Calculated properties

As measured, MoNi3 (Pmmn) has a volume of 11.90 Å³/atom (diffraction).
Task: estimate the rSCAN result for MoNi3 (Pm-3n).
Answer: volume per atom 11.7 Å³ per atom

Task: estimate the GGA-PBEsol result for Br5ClN2Y4 (Cm).
Answer: volume per atom 25.0 Å³ per atom

Task: estimate the Stillinger-Weber (force field) result for Cd4S2SeTe (Cm).
Answer: volume per atom 27.7 Å³ per atom

Experimentally, FeAl (Pm-3m) has a volume of 12.32 Å³/atom (diffraction).
Q: What does PET-OMat-S (machine-learned potential) give for iron monoaluminide (FeAl) (Imma)?
A: The volume per atom is 12.5 Å³ per atom.